Within an estimate of Ce³⁺'s light (PBEsol ΔSCF and a learned potential's force constants), YSF (space group P6₃mc, hexagonal) is found to have an estimated Ce³⁺ Stokes shift of 0.35 eV and a predicted full width at half maximum of each of the two Ce³⁺ emission sub-bands at 300 K of 233 meV.